| formula | symmetry | case | experiment | functional | remark | theoretical E_g [eV] |
|---|---|---|---|---|---|---|
| V3Zn4 intermetallic | P6/mmm, No. 191 | - | - | vdW-DF-cx | - | 0.00 |
| MoS3Se5W3 | P3m1, No. 156 | -2% biaxial strain in the (0001) plane | - | GFN1-xTB (tight binding) | doubtful: it relaxed to a cell whose proportions differ from the given one's by over 8% | 0.84 |
| S3SeTe2Zr3 | Cm, No. 8 | - | - | HSE06+D3(BJ) | - | 0.86 |
| Al4As4InP | R3m, No. 160 | +3% biaxial strain in the (0001) plane, other dimensions held | - | GW (G₀W₀@r²SCAN) | - | 1.57 |
| ReB2 (rhenium diboride) | R-3m, No. 166 | -0.8% biaxial strain in the (10-10) plane | - | GGA-PBEsol | - | 0.00 |
| Hg4ZnSe4Te | Imm2 | - | - | optPBE-vdW | - | 0.00 |
| BeSnP2 | I-42d | - | - | TASK | - | 1.42 |
| zircon-type lutetium orthoarsenate | - | - | - | DFT-LDA | - | 3.77 |
| rhodium silver antimonide Rh3Ag2Sb | P-3m1, No. 164 | +2.4% biaxial strain in the (0001) plane, other dimensions held | - | HSE06 hybrid DFT | - | 0.00 |
| TaZr3Ti2N6 | P-3m1 | - | - | PBEsol+DMFT | - | 0.00 |
| hafnium platinum sulfide HfPtS4 | C2/m, No. 12 | - | - | vdW-DF | - | 0.78 |
| W3Mo5 intermetallic | C2, No. 5 | - | - | HSEsol | - | 0.00 |
| Cu2GeTe4Zn | I-42m, No. 121 | -3% uniaxial strain along [110] | - | HISS | - | 0.57 |
| AgSn2Bi3 intermetallic | Cc, No. 9 | - | - | mTASK | - | 0.00 |
| NbP2 | C2/m | -1% biaxial strain in the (001) plane | - | AM05 | - | 0.00 |
| GeO4Ti | Pmmm, No. 47 | - | - | CAM-B3LYP | - | 6.27 |
| Mo2RhPt | Pmmm | - | - | PBEsol+SOC | - | 0.00 |
| molybdenum aluminum boride MoAlB4 | P6/mmm, No. 191 | -2.4% uniaxial strain along [1-100], other dimensions held | - | HSE06 hybrid DFT | - | 0.00 |
| AsGa5P4 | Imm2, No. 44 | - | AsGa5P4 (alloy, F-43m): band gap = 2.2 eV (300 K) | HSEsol | - | 2.05 |
| Hg3STe2 | Cc, No. 9 | - | - | r2SCAN meta-GGA | - | 0.00 |
| Cr2Ir | Cmcm | +3.38% shear strain between [100] and [010] | - | HISS | - | 0.00 |
| Hg2Pb3Se2Te3 | R3m, No. 160 | - | - | TASK | - | 0.00 |
| lanthanum cobalt germanide LaCoGe3 | I4mm, No. 107 | - | band gap = 0 eV (a metal, no gap) | GGA-PBEsol | - | 0.00 |
| Zr3CuZn2 intermetallic | P4/mmm, No. 123 | on the lattice of Ti3CuZn2 | - | WC | - | 0.00 |